Calculated properties

In the lab, CoTi (Pm-3m) shows a = 2.988 Å (cubic). When B2 CoTi (Pm$\bar{3}$m) is calculated with DFT (PBE), the lattice parameter a is 2.982 Å.
When neutral antisite zinc on the tellurium sublattice in CdZnSeTe (R3m) (28-site supercell) is calculated with PBE+D4 (remark: doubtful: the moment doesn't fit the electron count, so bands are partly filled on this k-mesh), the net spin magnetic moment per cell is 1.121 Bohr magnetons and the maximum site-projected spin moment is 0.102 Bohr magnetons.
When NbWGeSi$_3$ (Amm2) is calculated with MACE-MPA-0 (machine-learned potential), the wavenumber of the lowest-lying optical phonon at the Brillouin zone centre (negative if imaginary) is 135.6 cm-1.
We ran r2SCAN+rVV10 on an arsenic-on-sulfur substitution in Cd$_3$S$_2$Se (I4/mmm) (dopant: As, 25%) and found that its near-Fermi-level density of states (DOS, window half-width ≈ 0.4 eV) is 0.292 states/eV per atom.
When a 2D sheet of WMo$_3$O$_{12}$ (Cm) (thickness of 2 layers) is calculated with HSE06@PBE (remark: doubtful), the electron affinity (EA) is 7.0 eV.
We ran RPBE on a sheet of WSSe (R3m) (2 layers) (remark: doubtful) and found that its electron affinity (EA) is 3.1 eV.
We ran DFT (PBEsol) on a phosphorus-on-selenium substitution in Th$_2$N$_2$Se (I4/mmm) (substitution level 1/5) (remark: doubtful: the moment doesn't fit the electron count, so bands are partly filled on this k-mesh) and found that its calculated maximum gap around the Fermi energy is 1.488 eV and its calculated electronic gap between occupied and empty levels is 0.000 eV.
We ran r2SCAN meta-GGA on YScTa$_2$O$_8$ (P2) and found that its E$_f$ is -3.5 eV per atom.
We ran PW91 on Zr$_6$CN$_5$ (C2/m) and found that its near-Fermi-level density of states (DOS, window half-width ≈ 0.4 eV) is 0.293 states/eV per atom.
We ran DFT-LDA on the neutral calcium vacancy in scheelite-type calcium selenate (24-site supercell, all Δμ = 0 relative to the elemental phases) (remark: doubtful: it includes the strain energy of another functional's geometry) and found that its E$_{form}$ is 11.9 eV.
We ran r2SCAN meta-GGA on the neutral yttrium vacancy (site 2 of 2) in Y$_4$AsO$_4$Cl (P2/m) (30-site supercell) and found that its net spin magnetic moment per cell is 1 Bohr magnetons and its maximum site-projected spin moment is 0.205 Bohr magnetons.
When a sheet of BiSbS3 (R3m) (1 layer) is calculated with PBE+D3(BJ), the calculated direct band gap is 1.232 eV.
Measurements on LiTi2O4 (Fd-3m) find a volume of 10.55 Å³/atom (diffraction). When spinel LiTi$_2$O$_4$ (Fd$\bar{3}$m) is calculated with AM05, the volume per atom is 11 Å³ per atom.
In the lab, BaO (Fm-3m) shows an ionisation energy of 5 eV (photoemission threshold). When rock-salt barium oxide (001) (11.2 Å thick layer) is calculated with DFT (PBEsol), the ionisation energy is 3.1 eV.
When a film, in (110) orientation, of cadmium pyroarsenate (Cd$_2$As$_2$O$_7$) (with a thickness of about 11 Å) is calculated with PBEsol+D3(BJ), the ionisation energy is 7.2 eV.
We ran DFT (PBEsol) on the neutral selenium vacancy (site 2 of 6) in HfZr$_3$S$_2$Se$_6$ (Pm) (24-site supercell) (remark: doubtful: the moment doesn't fit the electron count, so bands are partly filled on this k-mesh) and found that its net spin magnetic moment per cell is 1.451 Bohr magnetons and its maximum site-projected spin moment is 0.384 Bohr magnetons.
When AuZn (Pm-3m) is measured, the volume is 15.58 Å³/atom (diffraction). When AuZn (R$\bar{3}$m) is calculated with DFT (PBEsol), the volume per atom is 16 Å³ per atom.
We ran MS2 on a 2D sheet of Ge$_4$Se$_3$S and found that its calculated bandgap is 1.3 eV.
When LaAl$_4$ (100) (I4/mmm) (8.7 Å thick layer) is calculated with WC (remark: doubtful: it includes the strain energy of another functional's geometry), the surface formation energy is 1.1 J/m2.
We ran MACE-MPA-0 (machine-learned potential) on Y$_3$ScSi$_6$N$_8$O$_6$ (Cm) and found that its volume per atom is 12 Å³ per atom.
We ran DFT (PBE) on LuAu2In (Fm-3m) and found that its near-Fermi-level density of states (DOS, window half-width ≈ 0.4 eV) is 0.374 states/eV per atom.
When a germanium-on-arsenic substitution in Al$_2$PAs (R3m) (biaxially strained by -1.2% in the (0001) plane ({111} in cubic notation), 25% replaced by germanium) is calculated with DFT-LDA, the calculated maximum gap around the Fermi energy is 0.703 eV and the calculated electronic gap between occupied and empty levels is 0.000 eV.
We ran DFT (PBEsol) on PbSiGe$_2$ (11$\bar{2}$0) (R3m) (6.3 Å thick layer) and found that its ⟨d$_{NN}$⟩ is 2.528 Å, its extent of the slab's atomic coordinates along the surface normal is 5.100 Å and its minimum nearest-neighbour distance is 2.425 Å.
We ran PET-OMat-S (machine-learned potential) on HfTiVN$_3$ (Imm2) and found that its bulk elastic modulus is 251 GPa.